* LuPb2SbO6 [C2/c, no. 15]: HSE06 hybrid DFT calculated bandgap 3.94 eV
* lithium metavanadate [R3c, no. 161]: DD-r²SCANH calculated bandgap 4.20 eV; vs experiment: LiVO3 (C2/c): band gap = 3.1 eV (powder, 295 K, diffuse reflectance)
* ordered GaSe0.25S0.75 [R3m, no. 160], start: r²SCAN: GW (G0W0@r²SCAN) calculated bandgap 2.72 eV
* Cs3Mn2GeCl9 [P63/mmc]: HSE06 hybrid DFT calculated bandgap 3.89 eV